Computed values

| crystal | symmetry | method | V/N [Å3/atom] | lab value |
|---|---|---|---|---|
| indium | Cmcm, no. 63 | r2SCAN | 26.9 | In (I4/mmm): volume = 26.14 Å³/atom (diffraction) |
| CaSiO3 | I4/mcm | r2SCAN | 9.1 | CaSiO3 (P-1): volume = 13.23 Å³/atom (diffraction) |
| SrNbVO$_{6}$ | P2$_{1}$/c, no. 14 | r2SCAN | 14.2 | - |
| BiAlSe2F4 | Cmme | r2SCAN+rVV10 | 16.6 | - |
| PdHf2O6 | Pca21 | r2SCAN | 11.1 | - |
| NaRuSiO$_{5}$ | C2/c, no. 15 | r2SCAN | 11.3 | - |
| calcium fluoride | P4$_{2}$/mnm, no. 136 | r2SCAN | 15.8 | CaF2 (Fm-3m): volume = 13.58 Å³/atom (diffraction) |
| BaZnO | Cmcm, no. 63 | r2SCAN | 20.5 | - |
| LiAg$_{2}$VO$_{4}$ | P-1, no. 2 | r2SCAN | 13.5 | - |
| W2RuC | P-3m1 | r2SCAN | 12.6 | - |
| HfC2O5 | P-1 | r2SCAN+rVV10 | 12.6 | - |
| Pt$_{4}$Si | Cmmm, no. 65 | r2SCAN | 15.4 | - |
| LiMnGe | P6$_{3}$/mmc, no. 194 | r2SCAN | 15.3 | - |
| Cs$_{5}$Ge$_{2}$TeS$_{6}$ | P-1, no. 2 | r2SCAN | 37.3 | - |
| CuSc$_{2}$O$_{4}$ | I4$_{1}$/amd, no. 141 | r2SCAN | 11.8 | - |
| magnesium hafnate | R3c, no. 161 | r2SCAN | 11.4 | - |